## MoNbTe4 [P-6m2, #187]
r2SCAN+rVV10 results
remark: without LO-TO splitting
ω_max(Γ): 279 cm⁻¹

## GeSi2 [I41/amd, #141], -2% strain applied along the [100] axis
DFT (PBEsol) results
remark: without LO-TO splitting
ω_max(Γ): 493 cm⁻¹

## W2InScN6 [Pm, #6], -2% biaxial strain parallel to (100)
r2SCAN meta-GGA results
remark: without LO-TO splitting
ω_max(Γ): 989 cm⁻¹

## RuScNaH6 [F-43m, #216], lattice parameters set to NaYRuH6 values
r2SCAN meta-GGA results
remark: without LO-TO splitting
ω_max(Γ): 1885 cm⁻¹

## SiGe7 [I-42m]
DFT (PBEsol) results
remark: without LO-TO splitting
ω_max(Γ): 380 cm⁻¹

## Cs4SiGeS6 [Cm, #8]
DFT (PBEsol) results
remark: without LO-TO splitting
ω_max(Γ): 571 cm⁻¹

## Sc2SeTe [R-3m, #166]
DFT (PBEsol) results
remark: without LO-TO splitting
ω_max(Γ): 257 cm⁻¹

## MgHf2Ti [P4/mmm]
HISS+SOC results
remark: without LO-TO splitting
ω_max(Γ): 243 cm⁻¹

## Al2Ga4P3As3 [P-4m2, #115]
GFN1-xTB (tight binding) results
remark: without LO-TO splitting
ω_max(Γ): 387 cm⁻¹

## Li2GeSSe2 [Imm2, #44]
PET-MAD-S 1.6 (machine-learned potential) results
remark: without LO-TO splitting
ω_max(Γ): 376 cm⁻¹

## rhombohedral Se [R-3]
DFT-LDA results
remark: without LO-TO splitting
ω_max(Γ): 195 cm⁻¹
measured: Se (trigonal, P3121): highest zone-centre phonon = 233 cm⁻¹ (vibrational spectroscopy)

## Hg5ZnSe4Te2 [P3m1, #156]
PET-OMAD-S (machine-learned potential) results
remark: without LO-TO splitting
ω_max(Γ): 182 cm⁻¹

## NbCs3O2S2 [Imm2, #44]
r2SCAN meta-GGA results
remark: without LO-TO splitting
ω_max(Γ): 826 cm⁻¹

## MgInGa4S8 [F-43m], -1% uniaxial strain along [111]
CHGNet 0.3.0 (machine-learned potential) results
remark: without LO-TO splitting
ω_max(Γ): 327 cm⁻¹

## Al2B3N5 [R3m, #160], under an applied pressure of 20 GPa
r2SCAN meta-GGA results
remark: without LO-TO splitting
ω_max(Γ): 1288 cm⁻¹

## Cd2Ba [P6/mmm, #191]
HSE06 hybrid DFT results
remark: doubtful: it relaxed to a cell whose proportions differ from the given one's by over 8%; without LO-TO splitting
ω_max(Γ): 104 cm⁻¹

## CS14 [R-3m, #166]
SevenNet-0+D3(BJ) (machine-learned potential) results
remark: without LO-TO splitting
ω_max(Γ): 1402 cm⁻¹

## damiaoite (In2Pt)
WC results
remark: without LO-TO splitting
ω_max(Γ): 136 cm⁻¹

## Ga5P3As2 [Cm, #8], under an applied pressure of 2 GPa
r2SCAN meta-GGA results
remark: without LO-TO splitting
ω_max(Γ): 385 cm⁻¹

## InNi2Y [P63/mmc, #194]
SevenNet-0 (machine-learned potential) results
remark: without LO-TO splitting
ω_max(Γ): 170 cm⁻¹

## Hg3MgS3Se [R3m, #160]
PET-OMAD-S (machine-learned potential) results
remark: without LO-TO splitting
ω_max(Γ): 338 cm⁻¹

## ZnMgLi2Sb2 [P-4m2, #115]
PET-OMat-S (machine-learned potential) results
remark: without LO-TO splitting
ω_max(Γ): 330 cm⁻¹

## Ag2BaO2 [I41/amd, #141]
PET-OMat-S (machine-learned potential) results
remark: without LO-TO splitting
ω_max(Γ): 500 cm⁻¹

## Zn3BeS4 [P-43m, #215]
PET-OMat-S (machine-learned potential) results
remark: without LO-TO splitting
ω_max(Γ): 482 cm⁻¹

## InB3AsSb3 [P3m1, #156]
HSE06 hybrid DFT results
remark: without LO-TO splitting
ω_max(Γ): 679 cm⁻¹

## In3AlN2PAs [P1, #1], under uniaxial strain of -3% in the [001] direction, other dimensions fixed
DFT (PBEsol) results
remark: without LO-TO splitting
ω_max(Γ): 683 cm⁻¹

## MgKSb [P4/nmm, #129]
r2SCAN meta-GGA results
remark: without LO-TO splitting
ω_max(Γ): 269 cm⁻¹

## ZnMgTe2 [I-42d, #122]
r2SCAN meta-GGA results
remark: without LO-TO splitting
ω_max(Γ): 260 cm⁻¹

## ε-dititanium nitride
r2SCAN meta-GGA results
remark: without LO-TO splitting
ω_max(Γ): 643 cm⁻¹

## PtS [P42/mmc], -2.4% biaxial strain in the (110) plane, other dimensions held
r2SCAN meta-GGA results
remark: without LO-TO splitting
ω_max(Γ): 518 cm⁻¹

## Ba2Sb2O7 [Imma, #74], lattice parameters set to Sr2Sb2O7 values
DFT (PBEsol) results
remark: without LO-TO splitting
ω_max(Γ): 792 cm⁻¹

## AlGa3P3Sb [R3m, #160]
GFN1-xTB (tight binding) results
remark: without LO-TO splitting
ω_max(Γ): 381 cm⁻¹